ordered AgTe0.25S1.75 (#1) by DFT (r2SCAN) -> volume 23.7 Å³ per atom
RbSr3SbO6 (#167) by DFT (r2SCAN) (remark: without LO-TO splitting) -> highest zone-center phonon 587 cm⁻¹
Sc16O21 (#2), no spin by DFT (r2SCAN) -> formation energy -3.61 eV per atom
KMo3O9 (#12) by r2SCAN+U -> volume 11.9 Å³ per atom
BaIn2Ga2 (I4/mmm) by PBEsol with the coupling to phonons -> Sommerfeld coefficient γ 2.87 mJ/(mol K²)
KCd(CO3)F (#188) by G0W0 from r2SCAN -> least direct gap by G0W0 from r2SCAN 6.25 eV, excess of the least direct gap over the band gap by G0W0 from r2SCAN 0.00 eV; vs expt.: KCd(CO3)F (P-6m2): optical gap 5.46 eV (powder, UV-vis diffuse reflectance)
SnBi2 (#164) by r2SCAN+rVV10 -> volume 31.8 Å³ per atom
SrInO(OH)3 (#1) by DFT-PBEsol -> volume 11.4 Å³ per atom
Ba2LaNi (#164) by DFT (r2SCAN) -> density 4.53 g/cm³, cohesive energy 3.26 eV/atom, states at Fermi level 1.17 per eV per atom
Li2VP2 (#164) by DFT (r2SCAN) (remark: the magnetic order is undecided) -> magnetic moment 0.23 μB per atom
In4Se5 (#156) by HSE06 with spin-orbit coupling -> spin splitting at the conduction edge in HSE06 154 meV, band gap with spin-orbit coupling in HSE06 0.92 eV, spin splitting at the valence edge in HSE06 27 meV, excess of the least direct gap over the band gap with spin-orbit coupling in HSE06 0.16 eV, valley splitting of the valence edge in HSE06 27 meV
thorium nitride chloride (#129) by DFT (r2SCAN) -> static dielectric constant 22.7